Calculated properties

r2SCAN with independent particles and HSE06's gap, at 589 nm gives MgAl2O4 spinel (Fd-3m) (on the r2SCAN structure) a refractive index of 1.68 and a Δn of 0.000. When it is measured, the refractive index is 1.723 (spinel, at 589 nm).
r2SCANh gives cubic BaSnO$_{3}$ an elastic constant C$_{33}$ of 304 GPa, an elastic constant C$_{44}$ of 108 GPa and an elastic constant C$_{66}$ of 108 GPa.
vdW-DF-cx predicts that C15 ZrFe2 (Fd-3m) has a cell volume per atom of 13.9 Å^3/atom. As measured, ZrFe2 (Fd-3m) has a volume of 14.83 Å³/atom (diffraction).
vdW-DF3-opt2 predicts that Cs$_{3}$Bi$_{2}$I$_{6}$Cl$_{3}$ (P$\bar{3}$m1) has a cell volume per atom of 41.3 Å^3/atom.
PBE0 predicts that D03-ordered Fe$_{3}$Al has a lattice parameter a of 5.908 Å. When it is measured, a = 5.792 Å (BiF3 type (D03)).
revPBE predicts that alpha-LiAlSi$_{2}$O$_{6}$ has an elastic constant C$_{33}$ of 246 GPa, an elastic constant C$_{44}$ of 90.9 GPa and an elastic constant C$_{66}$ of 58.7 GPa.
MS2 predicts that ZrSi$_{2}$ (Cmcm) has a lattice parameter a of 3.690 Å, a b-axis length of 14.802 Å and a cell length c of 3.651 Å. When ZrSi2 (Cmcm) is measured, a = 3.697, b = 14.74, c = 3.666 Å (powder, Debye-Scherrer X-ray diffraction, on the paper's own axes).
r2SCANh predicts that zinc-blende CuCl (F-43m) has a static ε$_{r}$ of 6.3. Experiment gives it a static permittivity of 9.8 (298 K, at 1 kHz).
MS2 predicts that Tl$_{3}$AsSe$_{3}$ (R3m) has a calculated E$_{g}$^dir of 0.66 eV. As measured, Tl3AsSe3 (R3m) has a band gap of 1.3 eV.
HSE06 predicts that TmPO$_{4}$ (I4$_{1}$/amd) has a maximum Gamma-point phonon wavenumber with the LO-TO correction of 1211 1/cm.
B3LYP gives MnB$_{4}$ (P2$_{1}$/c) an elastic constant C$_{33}$ of 532 GPa, an elastic constant C$_{44}$ of 244 GPa and an elastic constant C$_{66}$ of 240 GPa.
r2SCAN+rVV10 predicts that B1 KBr has a cell volume per atom of 35.0 Å^3/atom. Experiment gives it a volume of 35.94 Å³/atom (diffraction).
LAK gives BaAl$_{4}$Se$_{7}$ (Pc) a cell volume per atom of 27.6 Å^3/atom. Measurements on it find a volume of 25.32 Å³/atom (93 K, diffraction).
HSE06 predicts that HgSO4 (Pmn21) has a calculated E$_{g}$^dir of 3.71 eV.
rVV10 predicts that pyrochlore Y$_{2}$Ti$_{2}$O$_{7}$ has a lattice parameter a of 10.193 Å. Experimentally, Y2Ti2O7 (Fd-3m) has a = 10.097 Å (303 K, powder XRD).
revPBE+D3 gives Li(H2SeO3)(HSeO3) (Pc) a lattice parameter a of 5.461 Å, a b-axis length of 7.887 Å, a cell length c of 7.102 Å and a β of 122.05 degrees.